Crystal, Symmetry, System, Theory, Remark, Result, experimental value
SnGeSe4, P-3m1, +4.5% shear strain between [0001] and [1-100], PBE+D3(BJ), -, mean distance to the nearest neighbour 2.653 Å; longest distance from Se to its first shell of neighbours 2.715 Å, -
tetragonal HfSiGe2, P-4m2, -, GGA-PBE, -, formation energy 0.4 eV/atom, -
M-NbYO4, -, at a pressure of 5 GPa, HSE06@PBE, -, theoretical band gap 5.6 eV, "NbYO4 (monoclinic fergusonite, C2/c) at ambient pressure: band gap = 4.55 eV (powder, UV-vis diffuse reflectance)"
NbAs2, C2/m, started as C2/m, PET-MAD-S 1.6 (machine-learned potential), -, bulk modulus 111 GPa, -
FeTe, F-43m, -, GGA-PBEsol, not the ground state, volume 24 Å³/atom, FeTe (P63/mmc): volume = 17.67 Å³/atom (diffraction)
zinc-blende GaAs, F-43m, "biaxial ε∥ = -1.5%, (110) plane", MACE-MPA-0 (machine-learned potential), -, lowest optical phonon at the zone centre (negative if imaginary) 252.5 cm⁻¹, -
hexagonal Nb3Hf, P-6m2, -, PET-OMAD-S (machine-learned potential), -, formation energy 0.3 eV/atom, -
orthorhombic SnSi3Ge4, Pmm2, -, GFN1-xTB (tight binding), -, volume 24 Å³/atom, -
tetragonal CrLaKO4, I4mm, -, GGA-PBEsol, -, largest spin moment on one atom 1.871 μB, -
monoclinic InSc6N7, C2/m, shear strain of +2.25% between the [010] and [100] directions, MACE-MPA-0 (machine-learned potential), -, energy relative to the unstrained cell 2.894 meV/atom; shear stress 3.537 GPa, -
tetragonal Cd2PbF6, I4/mmm, "biaxial ε∥ = -1.5%, (001) plane", GGA-PBEsol, -, volume 14 Å³/atom, -
hexagonal GaZn5Eu, P63/mmc, -, PBE+U, -, lattice constant a 5.360 Å; lattice constant c 20.60 Å, -
hcp Ru, P63/mmc, +2.25% shear strain between [0001] and [1-100], GGA-PBEsol, without LO-TO splitting, highest zone-center phonon 266 cm-1, -
monoclinic Sn2V4O9F2, C2/m, -, r²SCAN, -, largest spin moment on one atom 1.160 μB, -
W4S5Te3, Pm, at 4 GPa, HSE06@PBE, "doubtful: the step to a band edge, which was taken from another method's bands, may not hold here", theoretical smallest direct gap 1.122 eV, -
tetragonal SnZrBa2O6, P4/mmm, "+3% (100) biaxial strain, out-of-plane dimension fixed", GGA-PBEsol, -, lowest optical phonon at the zone centre (negative if imaginary) 72.92 cm⁻¹; mean electronic relative permittivity 4.926, -
orthorhombic In9Ni4La11, Cmmm, shear strain of +2.25% between the [001] and [010] directions, GGA-PBEsol, -, mean distance to the nearest neighbour 2.979 Å; shortest distance from In to its first shell of neighbours 2.938 Å; longest distance from In to its first shell of neighbours 3.781 Å, -
orthorhombic SnTiPb2O6, Pmm2, "biaxial ε∥ = -0.75%, (100) plane", GGA-PBE, -, electron effective mass 0.60 m_e, -
tetragonal Sn2SrCaO6, P4/mmm, at a pressure of 8 GPa, RPBE, -, theoretical band gap 2.1 eV, -
ScAlO3, I4/mcm, -, LDA, -, theoretical smallest direct gap 2.659 eV, -
Sr2WReO6, Fm-3m, -, GGA-PBEsol, -, theoretical band gap 0.0 eV, -
cubic HoAs, Fm-3m, -, GGA-PBE, not the ground state, density of states within about 0.2 eV of the Fermi level 8.467 states/eV per atom; mean Fermi velocity 0.307 10⁵ m/s; spin polarisation near the Fermi level -97.45 %; largest spin moment on one atom 3.738 μB, -
tetragonal BiPbFeSr, I4/mmm, -, SCAN, not the ground state, density of states within about 0.2 eV of the Fermi level 0.839 states/eV per atom; spin polarisation near the Fermi level -32.88 %; largest spin moment on one atom 3.063 μB, -
WZr4C5, R-3m, -, GGA-PBE, -, volume 12 Å³/atom, -
rhombohedral CoIr, R-3m, +2.4% uniaxial strain parallel to [0001], GGA-PBEsol, -, mean transverse strain -0.370 %, -
rhombohedral CdHgCs4Te2, R-3m, "biaxial ε∥ = -1%, (0001) plane", GGA-PBE, -, volume 47 Å³/atom, -
hexagonal La2O3, -, "biaxial ε∥ = -3%, (0001) plane", PET-MAD-S 1.6 (machine-learned potential), -, volume 16 Å³/atom, unstrained La2O3 (Ia-3): volume = 18.62 Å³/atom (diffraction)
Ti2Si2N4SO, Cm, -1% biaxial strain in the (001) plane, GGA-PBE, -, theoretical smallest direct gap 2.113 eV, -
monoclinic ZnSnO2, P21/m, -, PBE+D3(BJ), -, lowest optical phonon at the zone centre (negative if imaginary) 66.21 cm⁻¹, -
CaYAsS, P4/mmm, -, LDA, -, density of states within about 0.2 eV of the Fermi level 0.042 states/eV per atom, -
Al2PAs, R3m, -, revPBE+D3, -, hole mass (harmonic mean over directions) 0.282 m_e, -
orthorhombic Co6Y3Sb5, Pmmn, -, GGA-PBE, -, volume 19 Å³/atom, -